First-principles data

When orthorhombic rubidium copper zirconium selenide RbCuZrSe<sub>3</sub> [Cmcm] (r2SCAN+rVV10 optimized structure) is calculated with LAK, the calculated direct gap E<sub>g</sub>^dir is 0.57 eV. Measurements on it find a band gap of 0.95 eV (diffuse reflectance).
We ran PBE on tetragonal indium aluminum phosphide InAlP<sub>2</sub> [I-42d] and found that its heat of formation is -0.4 eV per atom.
When B2 RuAl is calculated with PBEsol, the C33 is 340 GPa, the C44 is 135 GPa and the C66 is 135 GPa.
When LiTi<sub>2</sub>O<sub>4</sub> spinel is calculated with r2SCAN+rVV10 (remark: the same as without the splitting, since it is a metal in r²SCAN+rVV10), the ω<sub>max</sub>(Γ) with LO-TO splitting is 641 cm-1.
We ran SCAN on Nb2AlC MAX phase [P63/mmc] and found that its length of lattice vector a is 3.101 Å and its c lattice constant is 13.890 Å. Measurements on it find a = 3.107, c = 13.888 Å (X-ray diffraction).
When wurtzite-stannite Cu<sub>2</sub>ZnSiS<sub>4</sub> is calculated with PBEsol, the V/N is 18 Å3/atom. In experiments on Cu2ZnSiS4 (Pmn21), the volume is 18.26 Å³/atom (296 K, diffraction).
When CdI2-type GeI<sub>2</sub> [P-3m1] is calculated with rVV10, the length of lattice vector a is 4.302 Å and the c lattice constant is 6.865 Å. In experiments on it, a = 4.251, c = 6.828 Å (X-ray powder diffraction).
We ran HSE06 on antifluorite Na<sub>2</sub>O and found that its V/N is 14 Å3/atom. Measurements on it find a volume of 14.25 Å³/atom (diffraction).
When double perovskite Cs<sub>2</sub>NaBiCl<sub>6</sub> is calculated with r2SCAN+D3, the V/N is 31 Å3/atom. In experiments on it, the volume is 31.87 Å³/atom (298 K, diffraction).
We ran MS2 on monoclinic SbTeI [C2/m] and found that its length of lattice vector a is 14.344 Å, its b lattice parameter is 4.238 Å, its c lattice constant is 9.442 Å and its crystallographic angle β is 130.56 °. In experiments on it, a = 13.698, b = 4.229, c = 9.191 Å (monoclinic, single crystal, single-crystal XRD, on the paper's own axes).
We ran rev-vdW-DF2 on rock-salt KBr [Fm-3m] and found that its C33 is 40.7 GPa, its C44 is 5.0 GPa and its C66 is 5.0 GPa. Experiment gives KBr (Fm-3m) a C44 of 5 GPa (NaCl type, single crystal).
When orthorhombic Ag<sub>2</sub>Nb(S<sub>2</sub>)(P<sub>2</sub>S<sub>6</sub>) [Pnma] is calculated with PBEsol, the length of lattice vector a is 12.094 Å, the b lattice parameter is 26.263 Å and the c lattice constant is 6.766 Å. In the lab, it shows a = 12.219, b = 26.372, c = 6.752 Å (diffraction, on the paper's own axes).
When Li2SO4·H2O [P21] is calculated with revPBE, the length of lattice vector a is 5.670 Å, the b lattice parameter is 5.022 Å, the c lattice constant is 8.432 Å and the crystallographic angle β is 107.35 °. In experiments on it, a = 5.448, b = 4.834, c = 8.141 Å (single crystal, 90 K, single-crystal X-ray diffraction, on the paper's own axes).
When orthorhombic gallium tin sulfide Ga<sub>2</sub>Sn<sub>2</sub>S<sub>5</sub> [Pna2<sub>1</sub>] (using the r²SCAN-relaxed structure) is calculated with G₀W₀@r2SCAN, plus r2SCAN's shift by spin-orbit coupling, the calculated direct gap E<sub>g</sub>^dir is 2.67 eV.
We ran BEEF-vdW on CrCl3 [C2/m] and found that its length of lattice vector a is 6.109 Å, its b lattice parameter is 10.576 Å, its c lattice constant is 6.408 Å and its crystallographic angle β is 108.08 °. In the lab, it shows a = 5.967, b = 10.332, c = 6.131 Å (single crystal, 293 K, single-crystal X-ray diffraction, on the paper's own axes).
We ran PBEsol on monoclinic osmium germanide OsGe<sub>2</sub> [C2/m] and found that its calculated band gap is 0.0 eV.